GaSc3O6 (R3)
functional: r2SCAN+rVV10
CBM effective mass: 1.88 m₀

NbMoSe4 (P-6m2), at 6 gigapascals
functional: rev-vdW-DF2
density of states at the Fermi energy: 0.452 states/eV per atom

clinopyroxene magnesium metagermanate (C2/c)
functional: r2SCAN
CBM effective mass: 0.37 m₀

yttrium orthoaluminate (R3m)
functional: SevenNet-0+D3(BJ) (machine-learned potential)
formation energy from the elements: -2.7 eV per atom
measured: YAlO3 (perovskite, Pnma): formation enthalpy -1813.4 kJ/mol (298 K)

V2WC3 (I4/mmm), lattice fixed to that of Ta2WC3
functional: AM05
DOS near EF (about ±0.2 eV): 0.632 states/eV per atom

Be5S4Se (I-4m2)
functional: PBE
remark: doubtful: it includes the strain energy of another functional's geometry
formation energy from the elements: -1.0 eV per atom

W2MoSi6 (C2/m), (010)-plane biaxial strain: -0.5%
functional: PBEsol
remark: without LO-TO splitting
highest optical phonon frequency at Γ: 453 cm⁻¹

YPd2Si2 (I4/mmm)
functional: vdW-DF2
DOS near EF (about ±0.2 eV): 0.458 states/eV per atom

HgZnSeTe (R3m)
functional: r2SCAN
volume per atom: 29 Å3/atom

Hf2Rh (I4/mcm)
functional: BLYP
formation energy from the elements: -0.6 eV per atom
measured: Hf2Rh (Fd-3m): formation enthalpy -201 kJ/mol (give or take 0.016)

BaCaNb2O6 (P4/mmm), on the lattice of SrCaNb2O6
functional: revTPSS
theoretical band-gap energy: 0.0 eV

zinc-blende gallium(III) phosphide (F-43m)
functional: GW (G0W0@PBE)
theoretical direct band gap: 2.449 eV
measured: smallest direct gap 2.8 eV

nevskite (bismuth monoselenide) (P-3m1), (0001)-plane biaxial strain: -2.4%
functional: SevenNet-l3i5+D3(BJ) (machine-learned potential)
E_strain: 5.144 meV atom⁻¹
average in-plane stress (tensile positive): -1.185 GPa

WVS2Se2 (P-6m2)
functional: PBE+D3(BJ)
volume per atom: 18 Å3/atom

Ti4Al2CN (P-3m1), at 7.5 gigapascals
functional: PBEsol
volume per atom: 13 Å3/atom

PbNbO3 (Pm-3m), -2.4% biaxial strain in the (001) plane
functional: PBEsol
theoretical band-gap energy: 0.0 eV